DFT results

According to DFT-PBEsol, YHfSn (P4/nmm) has a mean atomic volume of 24.9 Å^3/atom.
According to DD-RSH-CAM with spin-orbit coupling, LaTaO4 (Cmc21) has a calculated band gap of 5.99 eV.
According to DD-RSH-CAM, TlNdTe$_{2}$ (R$\bar{3}$m) (remark: 4f levels left out) has a calculated smallest vertical gap relative to the band gap E$_{g}$, both from DD-RSH-CAM of 0.86 eV.
According to RPBE, the (110) surface of CuAuSn (I4/mmm) (slab: large) has a H adsorption energy (RPBE) of -0.01 eV, an O adsorption energy (RPBE) of 0.74 eV and a DFT-RPBE ΔΔE_ads(H − O) of -0.75 eV.
According to DFT-HSE06, La11In20SbO48 (F222) has a calculated minimum direct band gap of 2.93 eV, a bandgap calculated with spin–orbit coupling (SOC) of 2.79 eV, a mass density of 6.61 g/cm^3 and a decomposition energy ΔE$_{d}$ (compound minus competing phases) of 58 meV/atom.
According to DD-r2SCANH with spin-orbit coupling, orthorhombic SiAs$_{2}$ (Pbam) has a calculated band gap of 1.66 eV.
At the DFT-r2SCAN level, the La$_{3}$AuO (101) surface (Pnma) shows an E$_{surf}$ of 0.93 J m-2.
According to RPA on RPBE's orbitals, for r2SCAN+rVV10's lowest face, Na$_{3}$LaO$_{3}$ (Pm$\bar{3}$m) has a γ$_{RPA}$ of 0.53 J m-2.
At the the study of a defect (r2SCAN+rVV10, against HSE06's band edges) level, interstitial O in BiSbTe3 (R3m) shows a defect formation energy at mid-gap under the most favorable growth conditions of 1.18 eV and an interstitial formation energy at mid-gap (elemental reference) of -1.02 eV.
At the DFT-r2SCAN level, Sc$_{6}$Co$_{2}$Al (Immm) (remark: the magnetic order is undecided) shows a largest atomic magnetic moment of 0.33 μ_B, a magnetization of 0.00 T, a spin polarization ratio at the Fermi energy (absolute value) of 0.00 % and an E(lowest non-FM order) − E(FM) of -1 meV per magnetic atom.
According to DFT-r2SCAN, the Y$_{2}$Zn$_{16}$In (0001) surface (R3m) has an E$_{surf}$ of 1.09 J m-2.
At the band alignment in G0W0 (on r2SCAN's bands) level, the (001) surface of RbNdTe4 (P4/nbm) (remark: 4f levels left out) shows a G0W0 ionization potential of 2.24 eV and an EA (G0W0) of 1.10 eV.
At the DFT-PBEsol level, Co4AlGe3 (R3) shows an average energy of a set of vacancies of 1.09 eV.
At the DFT-r2SCAN level, Zn$_{16}$TaSi$_{15}$O$_{48}$ (P1) shows a mean atomic volume of 11.2 Å^3/atom.
According to r2SCAN+rVV10, a neutral Ag vacancy in AgTe2 (C2/m) has a net moment change per monovacancy (ΔM$_{vac}$) of 0.00 μ_B.
According to band alignment in G0W0 (on r2SCAN's bands), the Cs$_{2}$SbF$_{5}$ (101) surface (Cmcm) has a G0W0 ionization potential of 7.59 eV and an EA (G0W0) of -0.59 eV.
According to r2SCAN, against HSE06's band edges, Sb on Hf's site in Sr2HfO4 (P42/ncm) has a donor energy level below the bottom of the conduction band of 1.29 eV and a trap depth of the deepest defect level, relative to the nearest band edge of 1.29 eV.
According to r2SCAN+rVV10, BaCu$_{2}$O$_{2}$ (I4$_{1}$/amd) has a mean atomic volume of 16.2 Å^3/atom. Experiment gives BaCu2O2 (I41/amd) a volume of 16.48 Å³/atom (diffraction).
At the r2SCAN+rVV10 level, SrPtIn2 (Cmcm) shows a mass density of 8.82 g/cm^3, a decomposition energy ΔE$_{d}$ (compound minus competing phases) of -37 meV/atom, a cohesive energy (E$_{coh}$) of 4.13 eV atom⁻¹ and a total density of states (TDOS) at E$_{F}$ of 0.41 per eV per atom.
According to r2SCAN+rVV10, the In$_{2}$Si$_{2}$O$_{7}$ (110) surface (C2/m) has an IP of 7.61 eV.
At the r2SCAN, against HSE06's band edges level, N incorporated on the Si sublattice in pure-silica zeolite A (SiO$_{2}$) shows a donor energy level below the bottom of the conduction band of 5.53 eV, an acceptor charge transition level referenced to the VBM of 4.19 eV and a trap depth of the deepest defect level, relative to the nearest band edge of 3.19 eV.
According to DFT-r2SCAN, MgGa$_{2}$SiN$_{4}$ (I$\bar{4}$2m) has a K$_{0}$ of 194 GPa.
At the DFT-r2SCAN level, the (801) surface of Fe13Ge2 (C2/m) shows an E$_{surf}$ of 2.20 J m-2.
At the DFT-r2SCAN level, Y$_{3}$Rh$_{2}$Au$_{3}$ (P$\bar{6}$2m) shows a K$_{0}$ of 110 GPa.